PET-OMat-S (machine-learned potential) gives ordered Ta0.5Nb0.5P (space group Pmm2) a mean atomic volume of 16 Å³ per atom.
PBEsol gives purple plague (AuAl2) (uniaxial [001] strain of -1.6%) a mean atomic volume of 18 Å³ per atom. In the lab, unstrained AuAl2 (Fm-3m) shows a volume of 18.00 Å³/atom (diffraction).
r2SCAN predicts that N5NbTi2Zr2 (space group C2/m) has a mean atomic volume of 11 Å³ per atom.
r2SCAN gives Ta3W2C5 (space group R-3m) a mean atomic volume of 11 Å³ per atom.